{"compound": "BaCd2P2", "space_group": "I41/amd", "method": "GGA-PBE", "magnetization M [μ_B/atom]": 0.00}
{"compound": "CsLiHfO3", "space_group": "Cmcm", "method": "r²SCAN+rVV10", "mass density [g/cc]": 6.57, "energy above the convex hull of competing phases [meV/atom]": 105, "energy of cohesion [eV per atom]": 5.74}
{"compound": "Ti6Pd2Cd", "space_group": "I4/mmm", "method": "r²SCAN", "G [GPa]": 56, "E-modulus [GPa]": 148}
{"compound": "PbAl2O4", "space_group": "P1", "method": "GGA-PBE", "mean atomic volume [Å³/atom]": 15.7, "experiment": "volume 14.14 Å³/atom (diffraction)"}
{"compound": "V2SiO4", "space_group": "#62", "method": "r²SCAN+U", "mean atomic volume [Å³/atom]": 11.1}
{"compound": "TlRu(SO4)2", "space_group": "#12", "method": "HSE06", "computed band gap Eg [eV]": 2.34}
{"compound": "WPt3", "space_group": "#194", "method": "GGA-PBE", "mass density [g/cc]": 20.47, "energy above the convex hull of competing phases [meV/atom]": 77, "energy of cohesion [eV per atom]": 6.47, "total density of states (TDOS) at EF [per eV per atom]": 0.59}
{"compound": "NiV4S8", "space_group": "#2", "system": "double counting: fixed, kelvin: 600", "method": "PBEsol+DMFT at 600 K with a fixed double counting", "magnetic-ion share of the DMFT DOS at the gap edge where that share is smaller (0 if gapless or if a wide band sets the gap) [%]": 0.0}
{"compound": "V3O4", "space_group": "I41md", "method": "a study of an altermagnet's splitting in HSE06 (with r²SCAN+U's k-mesh correction)", "mean altermagnetic spin-splitting energy calculated with the HSE06 hybrid functional [eV]": 0.083}
{"compound": "Sr2Pt", "space_group": "#29", "method": "GGA-PBE", "mass density [g/cc]": 5.91, "energy of cohesion [eV per atom]": 3.59, "total density of states (TDOS) at EF [per eV per atom]": 0.32}
{"compound": "GdPt3", "space_group": "#194", "method": "r²SCAN", "heat of formation [eV per atom]": -0.94}
{"compound": "CsTl2AlF6", "space_group": "#139", "method": "r²SCAN", "mass density [g/cc]": 6.17, "energy of cohesion [eV per atom]": 4.28}